First-principles data

cubic Ca4Te3S (No. 221) by PET-OMAD-S (machine-learned potential) → V/N 29.1 Å³/atom
D022 NbNi3 by DFT (LDA) → V/N 11.6 Å³/atom [measured: volume 12.14 Å³/atom (diffraction)]
hcp lanthanum (No. 194) by r²SCAN+rVV10 → V/N 37.1 Å³/atom [measured: La (Fm-3m): volume 37.03 Å³/atom (diffraction)]
B2 YAu (No. 221) by DFT-PBE → V/N 23.4 Å³/atom [measured: volume 22.54 Å³/atom (diffraction)]
Cu (Fm-3m), -1.5% biaxial strain in the (001) plane by DFT-PBE → V/N 11.9 Å³/atom [measured: unstrained Cu (Fm-3m): volume 11.83 Å³/atom (diffraction)]
cubic Rh4Al3Zn (No. 229) by DFT-PBEsol → V/N 13.1 Å³/atom
tetragonal magnesium hydride by LAK → V/N 10.0 Å³/atom [measured: volume 10.27 Å³/atom (diffraction)]
rocksalt strontium sulphide, at 2 GPa by DFT-PBE → V/N 26.8 Å³/atom [measured: SrS (Fm-3m) at ambient pressure: volume 27.14 Å³/atom (diffraction)]
cubic Sr4SO3 (No. 221) by PET-OMAD-S+D3(BJ) (machine-learned potential) → V/N 19.1 Å³/atom
O3-NaScO2, +2% biaxial strain in the (0001) plane by PET-OMat-S (machine-learned potential) → V/N 12.4 Å³/atom [measured: unstrained NaScO2 (R-3m): volume 11.77 Å³/atom (diffraction)]
rhombohedral GaBAs2 (No. 160) by DFT-PBEsol → V/N 18.0 Å³/atom
AlB2-type lutetium diboride by SevenNet-l3i5 (machine-learned potential) → V/N 11.3 Å³/atom [measured: volume 11.26 Å³/atom (diffraction)]
MgPdBi (F-43m) by PET-OMAD-S (machine-learned potential) → V/N 22.0 Å³/atom
tetragonal TiHfCN (No. 123) by DFT (LDA) → V/N 10.5 Å³/atom
rocksalt sodium iodide by DFT (LDA) → V/N 30.7 Å³/atom [measured: volume 33.90 Å³/atom (diffraction)]
ScInYN3 (P3m1) by DFT-PBEsol → V/N 12.6 Å³/atom
CaC2-type lanthanum dicarbide, +2% biaxial strain in the (001) plane by SevenNet-0 (machine-learned potential) → V/N 17.8 Å³/atom [measured: unstrained LaC2 (I4/mmm): volume 16.95 Å³/atom (diffraction)]
tetragonal MgZn2O3 (No. 139) by MS2 → V/N 9.6 Å³/atom
rocksalt strontia (No. 225), at 12 GPa by DFT-PBEsol → V/N 15.3 Å³/atom [measured: SrO (Fm-3m) at ambient pressure: volume 17.19 Å³/atom (298 K, diffraction)]
tetragonal CoNiSi4 (No. 123) by MACE-MPA-0 (machine-learned potential) → V/N 13.1 Å³/atom
α-quartz SiO2 (P3221) by PET-OMAD-S (machine-learned potential) → V/N 12.9 Å³/atom [measured: volume 12.62 Å³/atom (diffraction)]
CsCl-type RuTi by DFT-PBEsol → V/N 14.1 Å³/atom [measured: volume 14.47 Å³/atom (diffraction)]
L12 Pt3Cu by EAM (force field) → V/N 13.9 Å³/atom
rocksalt strontium selenide (No. 225), +1.5% biaxial strain in the (001) plane by optB88-vdW → V/N 31.7 Å³/atom [measured: unstrained SrSe (Fm-3m): volume 30.23 Å³/atom (diffraction)]